First-principles data

| Compound | Space group | System | observed | Theory | Remark | Calculated smallest direct band-gap energy E_g,dir [eV] |
|---|---|---|---|---|---|---|
| hexagonal perovskite Nb4Ba5O15 | - | - | smallest direct gap = 3.9 eV (powder, diffuse reflectance) | r2SCANh | - | 4.07 |
| BaTm2ZnO5 | Pnma | - | - | r2SCAN+D4 | 4f levels left out | 3.69 |
| diaspore (AlO(OH)) | Pnma | - | - | PBE0 | - | 8.41 |
| marcasite iron ditelluride | - | geometry: r2SCAN | - | CAM-B3LYP | - | 4.03 |
| RbCuZrSe3 | Cmcm | on the r2SCAN+rVV10 structure | band gap = 0.95 eV (diffuse reflectance) | LC-ωPBE | - | 5.35 |
| K2O2 | Cmce | - | - | vdW-DF-cx | - | 2.70 |
| Cd4As2Br3 | No. 205 | after r2SCAN+rVV10 structural relaxation | - | HSE | - | 1.89 |
| rock salt silver chloride | - | geometry: r2SCAN | smallest direct gap = 5.1 eV (roughly, at an unstated temperature, from the absorption edge) | HSE06 with spin-orbit coupling | - | 4.51 |
| Cs2Ag2TiS4 | P42/mcm | on the r2SCAN+rVV10 structure | - | r2SCAN0 | - | 3.78 |
| Tl6SeI4 (thallium selenoiodide) | No. 128 | - | band gap = 1.86 eV | HSEsol | - | 1.83 |
| In2BP3O12 | No. 176 | geometry: r2SCAN | - | G0W0 from r2SCAN | - | 7.49 |
| ZnTa2O6 (zinc tantalate) | No. 136 | - | ZnTa2O6 (Pbcn): band gap = 4.36 eV | BLYP | - | 2.84 |
| CrF3 (chromium(III) fluoride) | No. 167 | - | - | LAK | - | 3.47 |
| In3CuK2Se6 | No. 15 | after r2SCAN+rVV10 structural relaxation | - | LC-ωPBE | - | 6.44 |
| Ag2Nb(S2)(P2S6) | Pnma | - | - | SCAN | - | 1.94 |
| KSb5S8 | Pc | on the r2SCAN+rVV10 structure | optical gap = 1.82 eV (crystalline) | LC-ωPBE | - | 6.55 |
| Cu2ZnSnS4 (CZTS) | No. 82 | geometry: r2SCAN | - | an optimally tuned hybrid with spin-orbit coupling | - | 1.37 |
| CrP4 | C2/c | - | - | HSE06+D3 | - | 1.18 |
| Bi2Cs3I6Cl3 | No. 164 | - | band gap = 2.07 eV | revTPSS | - | 2.27 |
| ZrLa2S5 | No. 62 | - | - | LAK | - | 1.69 |
| NaH3Se2O6 (sodium trihydrogen selenite) | No. 14 | geometry: r2SCAN | optical gap = 4.9 eV (single crystal, 298 K, approximate value, optical absorption edge) | G0W0 from PBE | - | 7.20 |
| enargite-type copper thiophosphate | - | geometry: r2SCAN | - | r2SCAN0 | - | 3.25 |
| FeGa3 (iron trigallide) | No. 136 | - | - | HSE06+D3 | - | 1.54 |
| HoFeO3 | Pnma | - | optical gap = 2.07 eV (taking the gap as direct, at room temperature, from a Tauc plot of absorbance, on a polycrystal) | r2SCANh | 4f levels left out | 3.06 |
| AsSeI | No. 14 | after r2SCAN+rVV10 structural relaxation | - | G0W0 from HSE06 | - | 2.47 |
| Nb2K3AsSe11 | No. 9 | after r2SCAN+rVV10 structural relaxation | - | DD-RSH-CAM with spin-orbit coupling | - | 2.27 |
| orthorhombic lanthanum rhodate | - | - | band gap = 1.35 eV | revPBE+D3 | - | 0.59 |
| AuI (gold(I) iodide) | No. 138 | - | - | LDA | - | 1.31 |
| NbBr5 (niobium pentabromide) | No. 2 | after r2SCAN+rVV10 structural relaxation | - | LC-ωPBE | - | 7.35 |
| K3B6O10Cl (KBOC) | No. 160 | geometry: r2SCAN | - | B3LYP | - | 7.22 |
| B-type samarium oxide | - | geometry: r2SCAN | Sm2O3 (B-form, C2/m): optical gap = 5.04 eV (film, 298 K, UV absorption edge) | G0W0 from PBE | 4f levels left out | 5.82 |
| cubic yttrium oxide | No. 206 | - | optical gap = 5.61 eV (polycrystal, Tauc analysis of the UV absorption edge) | r2SCANh | - | 5.51 |